Computed values

## Cd₃SnSe₄ (I4̄2m), uniaxially strained by +1% along [100]
DFT (PBEsol) results
calculated lowest direct bandgap: 1.480 eV

## alpha-As₂Te₃ (C2/m), ε_biax = -2% in the (001) plane
DD-r2SCANH results
calculated lowest direct bandgap: 0.727 eV
observed: unstrained As2Te3 (C2/m): band gap = 0.43 eV